At the rev-vdW-DF2 level, trigonal C6 Ge1 Si5 (P3m1) (remark: doubtful: it includes the strain energy of another functional's geometry) shows a ΔH_f of -0.2 eV per atom. According to rVV10, trigonal S5 Se1 Sn1 Zr2 (P3m1) has a ΔH_f of -1.2 eV per atom. At the TM level, α-GeSe (+1% [010] uniaxial strain) shows a calculated lowest direct bandgap of 0.967 eV. Experiment gives unstrained GeSe (orthorhombic layered, Pnma) a smallest direct gap of 1.21 eV (300 K, photoreflectance). According to optB88-vdW, trigonal As2 La3 P1 (P-3m1) has a N(E) within ~0.2 eV of E_F of 0.100 states/eV per atom. According to r2SCAN, tetragonal Al1 Br1 Cs2 F5 Na1 (I4mm) has a ΔH_f of -3.1 eV per atom. At the PBEsol level, ZrVW (P4/nmm) shows a N(E) within ~0.2 eV of E_F of 1.206 states/eV per atom, an isotropic shear modulus μ (Hill approximation) of 35.13 GPa, a VRH Young's modulus of 98.06 GPa, an elastic modulus C11 of 255.0 GPa, an elastic modulus C12 of 125.1 GPa and an elastic modulus C13 of 119.3 GPa. According to PBEsol, trigonal Cd2 Sb2 Yb1 (P-3m1) has a N(E) within ~0.2 eV of E_F of 1.103 states/eV per atom. At the r2SCAN level, orthorhombic ordered Sn0.5Ge0.5S2 (Cmmm) (remark: without LO-TO splitting) shows a highest phonon wavenumber at q = 0 (without LO–TO splitting) of 380 cm⁻¹. According to B1WC, tetragonal F1 Pr1 Te1 (P4/nmm) has a magnetization M of 0.7 μB per atom. At the r2SCAN level, tetragonal In1 Lu1 N2 (I41/amd) shows a volume of 13 Å3/atom. According to PBEsol, monoclinic ordered La3As1.5P0.5 (Cm) (+1% [100] uniaxial strain) has a N(E) within ~0.2 eV of E_F of 0.901 states/eV per atom, an elastic strain energy of 0.452 meV atom⁻¹ and a uniaxial stress (tension positive) of 0.400 GPa. According to HSE06+D3(BJ), orthorhombic Se1 Si1 (Cmc21) has a calculated electronic band gap of 1.1 eV. At the HISS level, cubic Co1 Mn1 Ni1 Zn1 (F-43m) shows a magnetization M of 1.6 μB per atom. According to HISS+SOC, trigonal Ni1 O6 S1 Sr1 (P312) has a calculated lowest direct bandgap of 3.984 eV, an isotropic shear modulus μ (Hill approximation) of 76.78 GPa, a VRH Young's modulus of 196.4 GPa, an elastic modulus C11 of 332.2 GPa, an elastic modulus C12 of 118.4 GPa and an elastic modulus C13 of 71.40 GPa. According to PBEsol, Ge2Sn4SiC (Amm2) has a calculated electronic band gap of 0.0 eV. At the PBEsol level, trigonal ordered Cs0.5K0.5CdAs (P-3m1) shows a lowest Γ-point phonon frequency excluding acoustic modes (imaginary reported as negative) of 38.88 cm⁻¹. According to HISS, tetragonal Ca3 Ga1 Zn2 (P4/mmm) has a N(E) within ~0.2 eV of E_F of 0.473 states/eV per atom. At the optPBE-vdW level, PtSSe (C2/m) (+2.4% biaxial strain in the (100) plane, other dimensions held) shows a lowest Γ-point phonon frequency excluding acoustic modes (imaginary reported as negative) of 91.20 cm⁻¹. At the PBEsol level, tetragonal Au1 Li1 Zr1 (I4mm) shows a theoretical density of 9.447 g cm⁻³, a mean NN distance of 2.756 Å, an a-axis lattice constant of 3.419 Å, a unit cell dimension c of 8.876 Å and an avg. NN distance at the Li site (10 neighbors) of 2.853 Å. According to PET-MAD-S 1.6 (machine-learned potential), trigonal Al4 B1 Ga3 N8 (P3m1) has a ΔH_f of -1.1 eV per atom. At the r2SCAN level, Mo6SnGe (Pm-3) shows a volume of 16 Å3/atom. At the HSE06 level, AcAgOS (P4/nmm) (on the lattice of AcAgOSe) shows a mean NN distance of 2.603 Å and an avg. NN distance at the S site (4 neighbors) of 2.727 Å. According to HSE06, trigonal O9 Pb3 Ti1 Zr2 (P3m1) has a calculated lowest direct bandgap of 4.025 eV. At the PBEsol level, orthorhombic Cu3 S2 Ta1 Te2 (Cmm2) (+3% [010] uniaxial strain) shows a volume of 23 Å3/atom.